First-principles data

- CoAg2Cu3 (space group P-3m1): WC magnetization M 0.27 μB per atom
- La2PdCuO6 (lanthanum palladium copper oxide), (11-20)-cut slab, about 8 Å thick: PBEsol+U magnetization M 0.05 μB per atom
- ZrMnGe, (001) film, about 14 Å thick (on the ordered crystal's own axes), with Hf for the outermost Zr: DFT-r2SCAN magnetization M 0.75 μB per atom
- Co5Ni (space group P-62m): BEEF-vdW magnetization M 1.45 μB per atom
- tetragonal Ir-Co-Pt compound Ir3Co4Pt (space group P4mm), (110)-oriented surface, 9.3 Å film: DFT-HSE06 magnetization M 1.54 μB per atom
- quadruple perovskite Al4Mn3YO12: vdW-DF-cx+U (remark: not the ground state) magnetization M 0.60 μB per atom
- KMoPO5Cl (space group P4/nmm), (100) surface, 12.9 Å film: DFT-HSE06 magnetization M 0.11 μB per atom
- cubic V-Mn-Fe-Co compound VMnFeCo (space group F-43m), (110)-oriented surface, 4.0 Å film: DFT-r2SCAN (remark: doubtful) magnetization M 1.25 μB per atom
- cubic neptunium dodecaboride (space group Fm-3m), (001)-oriented surface, 3.7 Å film: v2-sregTM magnetization M 0.30 μB per atom
- CuFe4Pd2Ni (space group P4/mmm): DFT-PBEsol magnetization M 1.52 μB per atom
- tetragonal Fe-Cu compound FeCu8 (space group I4/mmm), (110)-oriented surface, 10.7 Å film: DFT-HSE06 (remark: not the ground state) magnetization M 0.37 μB per atom
- cubic neptunium monoselenide (space group Fm-3m), (001)-oriented surface, 11.4 Å film: DFT (LDA) magnetization M 2.09 μB per atom
- Fe3AlGe (iron aluminum germanide), (10-11)-cut slab, about 8 Å thick (on the ordered crystal's own axes), with In for the outermost Al: DFT-HSE06 magnetization M 1.55 μB per atom
- Co4Ga3Ge (space group P4/mmm), (110) surface, 4.0 Å film: DFT (LDA) magnetization M 0.15 μB per atom
- tetragonal Mo2IrNiGe2 (molybdenum iridium nickel germanide) (space group P-4m2), (001)-oriented surface, 12.6 Å film: DFT-PBEsol magnetization M 0.16 μB per atom
- VMnFeGa (space group F-43m): DFT-PBEsol magnetization M 0.23 μB per atom [experiment: VMnFeGa (alloy, disordered L2_1-type Heusler, Fe/Mn mixed 50:50, Fm-3m): saturation moment per atom = 0.23 μB (5 K, isothermal magnetization)]
- tetragonal Pd-Ni compound PdNi4 (space group I4/m), (110)-oriented surface, 4.0 Å film: HSE03 magnetization M 0.81 μB per atom
- orthorhombic Mn-Fe compound MnFe4 (space group Fmmm), (001)-oriented surface, 9.9 Å film: DFT-r2SCAN magnetization M 2.20 μB per atom
- UAsTe (space group P4/nmm): SCAN+rVV10 magnetization M 0.80 μB per atom [experiment: UAsTe (I4/mmm): saturation moment per atom = 0.43 μB (magnetization)]
- monoclinic Nb-Co compound Nb2Co7 (space group C2/m), (001)-oriented surface, 5.8 Å film: DFT-PBEsol magnetization M 0.84 μB per atom
- tetragonal MnAlSi (manganese aluminum silicide) (space group P4/nmm), (001)-oriented surface, 22.8 Å film: DFT-PBEsol magnetization M 0.55 μB per atom
- melilite-type CuBa2Ge2O7, (100)-oriented surface, 4.2 Å film: DFT-HSE06 magnetization M 0.08 μB per atom
- tetragonal Hf4CrN4 (hafnium chromium nitride) (space group I4/m): DFT-r2SCAN magnetization M 0.17 μB per atom
- Fe5Co2 (space group R-3m), (10-11) surface, 10.1 Å film: DFT-r2SCAN magnetization M 2.48 μB per atom